{"compound": "TiS2 (titanium disulfide)", "space_group": "P-3m1", "system": "uniaxial strain ε = +0.75% along [11-20]", "method": "LDA", "volume per atom [Å³ per atom]": 17.3, "experimental value": "unstrained TiS2 (P-3m1): volume 19.14 Å³/atom (diffraction)"}
{"compound": "GeTe (germanium telluride)", "space_group": "Pnma", "method": "PET-OMat-S (machine-learned potential)", "volume per atom [Å³ per atom]": 29.3, "experimental value": "GeTe (Fm-3m): volume 27.16 Å³/atom (diffraction)"}
{"compound": "TiAs (titanium arsenide)", "space_group": "P6_3/mmc", "method": "PBE", "volume per atom [Å³ per atom]": 17.5}
{"compound": "HfZr2N3", "space_group": "I4/mmm", "method": "optB86b-vdW", "volume per atom [Å³ per atom]": 11.8}
{"compound": "W2MoO9", "space_group": "Cmmm", "system": "(001) in-plane biaxial strain of -0.8%", "method": "PW91", "volume per atom [Å³ per atom]": 15.1}
{"compound": "Ta2NbN3", "space_group": "P-6", "system": "+1% biaxial strain in the (0001) plane", "method": "PBEsol", "volume per atom [Å³ per atom]": 11.4}
{"compound": "KNa2AuO2", "space_group": "I4mm", "method": "PBEsol", "volume per atom [Å³ per atom]": 18.2, "experimental value": "KNa2AuO2 (Pnnm): volume 18.71 Å³/atom (diffraction)"}
{"compound": "TiReS2Se2", "space_group": "P-6m2", "system": "-2.25% biaxial strain in the (0001) plane", "method": "PBE+D3(BJ)", "volume per atom [Å³ per atom]": 17.9}
{"compound": "HfO2 (hafnium oxide)", "space_group": "P4_2/nmc", "method": "LDA", "volume per atom [Å³ per atom]": 10.5, "experimental value": "HfO2 (P21/c): volume 11.53 Å³/atom (diffraction)"}
{"compound": "Pt2Mo-type VNi2", "space_group": "Immm", "system": "pressurized to 3 GPa", "method": "MEAM (force field)", "remark": "doubtful: it relaxed to a cell whose proportions differ from the given one's by over 8%", "volume per atom [Å³ per atom]": 12.0, "experimental value": "VNi2 (Immm) at ambient pressure: volume 11.57 Å³/atom (diffraction)"}
{"compound": "InGaSc2N4", "space_group": "I-4", "system": "at 10 GPa", "method": "PBEsol", "volume per atom [Å³ per atom]": 12.9}
{"compound": "Ta4S3Se5", "space_group": "Pm", "system": "(001) in-plane biaxial strain of +0.5%", "method": "PBE+D3(BJ)", "volume per atom [Å³ per atom]": 20.8}
{"compound": "Al4C2Sn", "space_group": "R3m", "method": "r2SCAN", "volume per atom [Å³ per atom]": 15.4}
{"compound": "Hg2SSe", "space_group": "P4/mmm", "method": "PBEsol", "volume per atom [Å³ per atom]": 21.7}
{"compound": "Ni2MnIn", "space_group": "Fm-3m", "method": "AM05", "volume per atom [Å³ per atom]": 13.4, "experimental value": "volume 14.01 Å³/atom (diffraction)"}
{"compound": "delafossite YCuO2", "space_group": "R-3m", "system": "-0.5% uniaxial strain along [0001]", "method": "SevenNet-0 (machine-learned potential)", "volume per atom [Å³ per atom]": 15.7}
{"compound": "NaInSe2", "space_group": "R-3m", "method": "revPBE+D3(BJ)", "volume per atom [Å³ per atom]": 23.6, "experimental value": "volume 23.79 Å³/atom (diffraction)"}
{"compound": "cubic perovskite lead zirconate", "method": "r2SCAN", "volume per atom [Å³ per atom]": 14.3, "experimental value": "PbZrO3 (Pbam): volume 14.27 Å³/atom (100 K, diffraction)"}
{"compound": "Fe2CoNi", "space_group": "P2/m", "system": "-0.8% biaxial strain in the (100) plane", "method": "PBE", "volume per atom [Å³ per atom]": 11.3}
{"compound": "Ga4P3As", "space_group": "Amm2", "method": "SevenNet-l3i5 (machine-learned potential)", "volume per atom [Å³ per atom]": 21.4}
{"compound": "SnGeTe2", "space_group": "Pmn21", "method": "rVV10", "volume per atom [Å³ per atom]": 32.0}
{"compound": "MgZn5S6", "space_group": "P3m1", "method": "PBEsol+U", "volume per atom [Å³ per atom]": 19.0}
{"compound": "AgCrS2 (silver chromium disulfide)", "space_group": "R3m", "method": "PBEsol", "volume per atom [Å³ per atom]": 17.4, "experimental value": "volume 17.93 Å³/atom (4 K, diffraction)"}
{"compound": "Li2Cu2NCl", "space_group": "Immm", "method": "r2SCAN", "volume per atom [Å³ per atom]": 16.1}
{"compound": "Rb2MnTe2", "space_group": "Ibam", "method": "PBEsol", "volume per atom [Å³ per atom]": 38.3, "experimental value": "volume 39.08 Å³/atom (diffraction)"}
{"compound": "LaLuO3 (lanthanum lutetium oxide)", "space_group": "P3m1", "system": "(0001) in-plane biaxial strain of +1.5%", "method": "MACE-MPA-0 (machine-learned potential)", "volume per atom [Å³ per atom]": 14.7}
{"compound": "LaPd3B", "space_group": "Pm-3m", "method": "PBEsol", "volume per atom [Å³ per atom]": 16.4, "experimental value": "volume 15.13 Å³/atom (diffraction)"}
{"compound": "HfZr", "space_group": "P-6m2", "method": "PBEsol", "volume per atom [Å³ per atom]": 22.0}
{"compound": "BaPd2Bi2", "space_group": "P4/mmm", "method": "PET-OMat-S (machine-learned potential)", "volume per atom [Å³ per atom]": 28.0}
{"compound": "Cr3Si (trichromium silicide)", "space_group": "Pm-3n", "system": "(110) in-plane biaxial strain of -1%", "method": "PBEsol", "volume per atom [Å³ per atom]": 11.0, "experimental value": "unstrained Cr3Si (Pm-3n): volume 11.81 Å³/atom (diffraction)"}
{"compound": "V2WC3", "space_group": "P-62c", "method": "r2SCAN", "volume per atom [Å³ per atom]": 9.7}
{"compound": "PbSi2N4", "space_group": "Imma", "method": "GFN1-xTB (tight binding)", "volume per atom [Å³ per atom]": 10.6}